DFT results

hcp Mg (P6_3/mmc) | vdW-DF2 | theoretical band gap 0.0 eV; vs measured: band gap = 0 eV (a metal, no gap)
GaScN2 (R3m), constrained to the GaAlN2 lattice | optB88-vdW | theoretical band gap 3.0 eV
zinc-blende LiI (F-43m) | GW (G0W0 from PBE) | theoretical band gap 6.4 eV; vs measured: LiI (Fm-3m): band gap = 5.9 eV
SrMgSi (P-6m2), constrained to the SrAlSi lattice | PBE+D3(BJ) | theoretical band gap 0.0 eV